DFT results

* zinc-blende GaSb: HSE06+D3 εs 14; vs experiment: static permittivity = 15 (listed only as dielectric constant)
* cubic Dy2O3: r²SCAN+D4 mean atomic volume 15 Å³ per atom; vs experiment: volume = 15.01 Å³/atom (diffraction)